At the GGA-PBEsol level, Co1 Sc5 Zn4 (P4/mmm, No. 123) shows an electronic density of states near the Fermi level (within about 0.4 eV) of 0.802 states/eV per atom and a largest atomic spin magnetic moment of 0.000 μB.

At the rev-vdW-DF2 level, the (100) surface of WRh (Pmma) (8.8 Å film) shows an electronic density of states near the Fermi level (within about 0.2 eV) of 0.841 states/eV per atom.

At the GGA-PBEsol level, the (110) surface of Pb5S3Se2 (I4/mmm) (9.0 Å film) shows an ionization potential of 4.41 eV.

At the r2SCAN+D3(BJ) level, a 2D form of Hf5 S1 Se9 (Cm, No. 8) (1 monolayer) shows an average nearest-neighbor distance of 2.636 Å, an out-of-plane distance between the outermost atoms of 3.205 Å, a lattice constant a of 3.749 Å and a unit-cell edge length b of 32.33 Å.

At the rev-vdW-DF2 level, Cd1 Li2 Se4 Si1 (I-42m, No. 121) shows an E_form of -0.81 eV atom⁻¹.

According to rev-vdW-DF2, a Sb-for-Ta substitution (SbTa) (site 1 of 2) in Pb1 S6 Ta3 (P6_3/mcm, No. 193) (1/12 substitution) (remark: doubtful: it includes the strain energy of another functional's geometry) has an energy of substitution of 4.50 eV.

According to HSE06, the (10-11) facet of Ga2 Ir2 Ta2 Zr1 (R-3m, No. 166) (d_slab = 11.1 Å) has a work function Φ of 4.52 eV.

At the GGA-PBEsol level, a Re-for-Ge substitution (Re_Ge) in A15 V3Ge (1/8 substitution) shows an electronic density of states near the Fermi level (within about 0.4 eV) of 1.128 states/eV per atom.

According to PET-OMat-S (machine-learned potential), Sc3Ga4AlAs8 (Pm) has an E_form of -0.49 eV atom⁻¹.

At the GGA-PBEsol level, the (10-10) surface of YZr3 (P63/mmc) (11.4 Å film) shows a work function Φ of 3.39 eV.

According to HSE06, the (110) facet of As2 In3 Sb1 (Cmc2_1, No. 36) (d_slab = 8.6 Å) has an electron affinity χ of 3.71 eV.

According to HSE06, the (110) surface of Cs2WBr6 (Fm-3m) (11.2 Å film) has an ionization potential of 4.90 eV.

At the vdW-DF2 level, the (10-10) facet of C1 Hf4 N3 (P-3m1, No. 164) (d_slab = 10.9 Å) (remark: doubtful: it includes the strain energy of another functional's geometry) shows a specific surface energy of 1.92 J m-2.

At the PET-OMat-S (machine-learned potential) level, Au2 Rh1 Sc1 (I-4m2, No. 119) (remark: without LO-TO splitting) shows a highest optical phonon frequency at Γ of 208 cm-1.

According to PBEsol+SOC, Al7 As4 P3 (R3m, No. 160) has a theoretical largest spacing between adjacent energy levels near the Fermi level of 1.169 eV and a theoretical E_gap (HOMO-LUMO) of 1.169 eV.

At the GGA-PBEsol level, an In-for-Al substitution (InAl) in Ag1 Al1 (Fd-3m, No. 227) (1/16 substitution) shows an electronic density of states near the Fermi level (within about 0.4 eV) of 0.349 states/eV per atom.

At the BEEF-vdW level, the (010) facet of Ga4 In1 Sb5 (Imm2, No. 44) (d_slab = 10.9 Å) shows a theoretical bandgap energy of 0.44 eV.

According to HSE06, the (100) facet of Ba2 S6 Th1 (P4_2/nmc, No. 137) (d_slab = 8.2 Å) has a theoretical bandgap energy of 1.68 eV. Measurements on bulk Ba2 S6 Th1 (P42/nmc) find a band gap of 2.46 eV (optical measurement).

According to GGA-PBEsol, neutral antisite In on the Te sublattice (InTe) (site 2 of 3) in Ba2 In1 Te4 (P2_1/m, No. 11) (28-atom supercell, elemental reference states) (remark: doubtful: the k-mesh, or the interpolation on it, may be too coarse) has a formation enthalpy of 1.79 eV.

At the HSE06 level, a (10-10) film of YNb2B6 (about 14 Å thick ({11-20} on the underlying hexagonal axes), with V for the outermost Nb) shows a theoretical bandgap energy of 0.00 eV.

According to WC, the (11-20) surface of MgPbSnSe3 (P3m1) (6.2 Å film) has an electron affinity χ of 4.14 eV.

At the HSE06+D3(BJ) level, a neutral S vacancy (site 5 of 9) in Hf4ZrS9Te (P3m1) (45-atom cell, from the pure elements) (remark: doubtful: it includes the strain energy of another functional's geometry) shows a formation enthalpy of 4.96 eV.

According to r2SCAN+SOC, the (110) facet of Ca1 In1 La1 Zn1 (F-43m, No. 216) (d_slab = 5.3 Å) (remark: doubtful: it includes the strain energy of another functional's geometry) has a specific surface energy of 0.76 J m-2.

At the r2SCAN-L level, the neutral F vacancy (VF) (site 2 of 3) in Ruddlesden-Popper K3Ni2F7 (cell size N_atoms = 24) (remark: not the ground state) shows a net spin magnetization integrated over the cell of 7 μB and a largest atomic spin magnetic moment of 1.749 μB.

According to mBEEF, the (101) surface of Cu2P (P4/nmm) (12.2 Å film) has an electronic density of states near the Fermi level (within about 0.2 eV) of 0.300 states/eV per atom.

At the r²SCAN level, Pb4 S1 Se5 Sn1 (C2/m, No. 12) shows an average volume per atom of 29.1 Å³/atom.

At the r²SCAN level, the neutral Zn vacancy (VZn) (site 1 of 5) in Mg1 S1 Se5 Zn5 (Pm, No. 6) (cell size N_atoms = 24) (remark: doubtful: the moment doesn't fit the electron count, so bands are partly filled on this k-mesh) shows a net spin magnetization integrated over the cell of 0.804 μB and a largest atomic spin magnetic moment of 0.124 μB.

At the M11 level, Ag1 Al1 Hg2 Te4 (I-42m, No. 121) shows a theoretical bandgap energy of 4.75 eV.

At the EAM (force field) level, Fe2CoNi2 (R-3m) (remark: without LO-TO splitting) shows a highest optical phonon frequency at Γ of 289 cm-1.

At the GGA-PBEsol level, Al1 Co3 Pt2 (P4/mmm, No. 123) shows a total magnetic moment per atom of 0.69 μB/atom.

At the r2SCAN+SOC level, an As-for-P substitution (AsP) in B2 Mo5 P1 (Fmmm, No. 69) (1/4 substitution) shows an electronic density of states near the Fermi level (within about 0.4 eV) of 0.620 states/eV per atom.

At the HSE06 level, the (010) facet of monoclinic wolframite-type CuWO4 (d_slab = 5.5 Å) (remark: not the ground state) shows a specific surface energy of 0.26 J m-2.